Calculated properties

1. cubic MnGe (manganese monogermanide) [No. 198], biaxially strained by +2% in the (111) plane: PBEsol calculated band gap 0.0 eV; vs lab value: unstrained MnGe (P213): band gap = 0 eV (a metal, no gap)
2. rock-salt niobium carbide [No. 225]: SevenNet-l3i5 (machine-learned potential) volume 11 Å³/atom; vs lab value: volume = 11.16 Å³/atom (diffraction)
3. VMnAl2 [P4/mmm], -3% biaxial strain in the (001) plane: LDA density of states within about 0.2 eV of the Fermi level 0.759 states/eV per atom, mean Fermi velocity 2.909 10⁵ m/s, spin polarisation near the Fermi level 6.01 %, largest spin moment on one atom 2.150 μB, magnetocrystalline anisotropy (positive for an easy axis) 0.051 meV/atom, magnetocrystalline anisotropy per volume (positive for an easy axis) 0.637 MJ/m³
4. monoclinic ordered La₄ScSbSe₀.₅S₁.₅ [No. 12]: LDA density of states within about 0.4 eV of the Fermi level 1.086 states/eV per atom
5. CrN [I4/mmm], -3% uniaxial strain along [100]: TASK net moment 0.0 μB/atom
6. NbW2Al [I4/mmm]: r2SCAN lattice constant a 4.501 Å, lattice constant c 6.323 Å, density 12.64 g/cm³, mean distance to the nearest neighbour 2.750 Å
7. rhombohedral FeBi₂TiO₆ [No. 148]: vdW-DF-C09 energy of formation -1.9 eV/atom
8. cubic CdAg₃ [No. 221], with the lattice vectors of Ag₃In: HSE06 calculated band gap 0.0 eV